Simulation summary

| formula | space group | theory | density of states within about 0.4 eV of the Fermi level [states/eV per atom] | spin polarisation near the Fermi level [%] | largest spin moment on one atom [μB] | measured |
|---|---|---|---|---|---|---|
| hexagonal LuFe2 | P63/mmc | PBEsol | 1.024 | -2.06 | 1.595 | LuFe2 (Fd-3m): ordered moment 1.7 μB (for Fe, by neutron diffraction) |